## orthorhombic Ca2MnFeO5 (Pmc2_1, No. 26)
r²SCAN results
cell volume per atom: 12.2 A^3/atom

## tetragonal spinel NiCr2O4
r2SCAN+U results
cell volume per atom: 10.3 A^3/atom
lab value: volume = 10.07 Å³/atom (diffraction)